{"compound": "ScTi2N", "space_group": "P6_3/mmc", "method": "DFT (LDA)", "calculated energy band gap [eV]": 0.00}
{"compound": "gamma-CuTi", "system": "at 6 GPa", "method": "DFT-PBEsol", "V/N [Å^3/atom]": 13.3, "lab value": "CuTi (P4/nmm) at ambient pressure: volume = 14.22 Å³/atom (diffraction)"}
{"compound": "alpha-GaN", "system": "-3% uniaxial strain along [0001]", "method": "DFT-PBEsol", "unit cell dimension a [Å]": 3.202, "c lattice constant [Å]": 5.028, "ρ [g/cc]": 6.229, "avg. NN distance r_NN [Å]": 1.928, "minimum first-shell distance around Ga [Å]": 1.928, "maximum distance from Ga to its first-shell neighbors [Å]": 1.939, "lab value": "unstrained GaN (wurtzite, P63mc): a = 3.19, c = 5.19 Å (300 K), density = 6.15 g/cm³ (300 K)"}
{"compound": "RbO3I", "space_group": "R3m", "method": "DFT-r2SCAN", "remark": "doubtful: two programs disagree under PBEsol", "mean distance d_avg of the 3 nearest atoms from the I site [Å]": 1.816}
{"compound": "zinc-blende AlAs", "space_group": "F-43m", "method": "PET-OMAD-S (machine-learned potential)", "V/N [Å^3/atom]": 22.9, "lab value": "volume = 22.67 Å³/atom (diffraction)"}
{"compound": "Ti2Cd", "space_group": "I4/mmm", "method": "DFT-PBEsol", "c-axis resistivity–mean free path product [10⁻¹⁶ Ω m²]": 23.79}
{"compound": "ZnSiN2", "space_group": "P3m1", "system": "+2% biaxial strain in the (10-10) plane, other dimensions held", "method": "DFT-HSE06", "calculated energy band gap [eV]": 1.78}
{"compound": "AlPt2Ta", "space_group": "P4/mmm", "method": "MACE-MPA-0 (machine-learned potential)", "heat of formation [eV per atom]": -0.81}
{"compound": "tetragonal PbTiO3", "space_group": "P4mm", "method": "LAK", "V/N [Å^3/atom]": 13.8, "lab value": "volume = 12.67 Å³/atom (158 K, diffraction)"}
{"compound": "AlInN2", "space_group": "P3m1", "method": "DFT-PBEsol", "bulk modulus [GPa]": 162}
{"compound": "Mg2BaSb2", "space_group": "P-3m1", "method": "GLLB-SC", "direction-averaged hole mass m_h (harmonic mean) [mₑ]": 0.275}
{"compound": "TaGa3", "space_group": "I4/mmm", "method": "DFT-r2SCAN", "remark": "doubtful", "ab-plane unscreened plasma frequency [eV]": 2.477}